{"formula": "Gd4SnSe3", "sg": "R-3m, #166", "xc": "HSE", "volume [Å³ per atom]": 26}
{"formula": "Be2SiC2", "sg": "P-4m2, #115", "xc": "r²SCAN", "net moment [μB per atom]": 0.0}
{"formula": "YPS4", "sg": "I41/acd", "expt.": "volume 22.47 Å³/atom (diffraction)", "xc": "HSE", "volume [Å³ per atom]": 23}
{"formula": "Sc3FeGe3", "sg": "C2/m, #12", "xc": "r²SCAN", "shear modulus [GPa]": 64, "Young's modulus [GPa]": 158}
{"formula": "ferrous pseudobrookite (FeTi2O5)", "xc": "PBEsol+U", "static permittivity": 27}
{"formula": "Fe6AlGe", "sg": "P4/mmm", "case": "transition: Curie", "xc": "r2SCAN linear response, Monte Carlo", "Curie temperature by linear response [K]": 1289}
{"formula": "Ba8Bi4O17", "sg": "Cm, #8", "xc": "r2SCAN with spin-orbit coupling", "share of Rashba's pattern in the conduction edge's spins in r2SCAN [%]": 47, "share of the conduction edge's spins on one axis in r2SCAN [%]": 60, "overall share of the conduction edge's spins on one axis in r2SCAN [%]": 60, "valley splitting of the valence edge in r2SCAN [meV]": 0.000}
{"formula": "alpha-As2Te3", "sg": "C2/m", "xc": "r2SCAN+D4", "shear modulus [GPa]": 17, "Young's modulus [GPa]": 41}
{"formula": "AlGeSe", "sg": "R-3m, #166", "xc": "HSE", "computed band gap [eV]": 1.3}
{"formula": "ordered Sr0.5Ca0.5F2", "sg": "I41/amd, #141", "xc": "diffusion Monte Carlo on cohesion (with LDA's fixed nodes)", "cohesive energy by diffusion Monte Carlo [eV per atom]": 5.38}
{"formula": "Cs2CeCl6", "sg": "Fm-3m", "xc": "r²SCAN", "net moment [μB per atom]": 0.0}
{"formula": "ScGaO3", "sg": "P63/mmc, #194", "xc": "r²SCAN", "energy of formation [eV per atom]": -3.0}